First-principles data

| formula | symmetry | system | method | remark | result | expt. |
|---|---|---|---|---|---|---|
| SrMgPdGe2 | F222 | - | HISS | - | D(E) averaged from about 0.4 eV below to about 0.4 eV above EF 0.287 states/eV per atom | - |
| AlN | P42/mnm | +3% uniaxial strain along [110] | DFT (LDA) | - | calculated Eg (direct) 3.813 eV | AlN (F-43m): smallest direct gap = 5.93 eV (film, spectroscopic ellipsometry) |
| InAlBP3 | #8 | - | PBEsol+D3 | - | directional harmonic mean hole mass ⟨1/mh*⟩⁻¹ 0.280 m_e; VRH shear modulus G 54.43 GPa; VRH Young's modulus 137.4 GPa; Poisson's ratio (Voigt–Reuss–Hill average) 0.262; Vickers hardness (empirical model) 8.220 GPa | - |
| Ta4VC2N3 | P3m1 | - | SevenNet-0 (machine-learned potential) | without LO-TO splitting | maximum zone-center phonon frequency (no LO-TO splitting) 638 1/cm | - |
| Rh2CuGe | #225 | - | DFT-r2SCAN | - | cell length a 5.932 angstrom; mass density 10.88 g/cm³; nearest-neighbor distance averaged over all atoms 2.569 angstrom | - |
| CaLaZn | #107 | - | DFT-PBEsol | without LO-TO splitting | maximum zone-center phonon frequency (no LO-TO splitting) 151 1/cm | - |
| PtSBr2 | #11 | +2% (100) biaxial strain | rVV10 | - | calculated Eg (direct) 1.071 eV | - |
| Cd4SnTe5 | I4/mmm | - | DFT-r2SCAN | - | E_form -0.38 eV atom⁻¹ | - |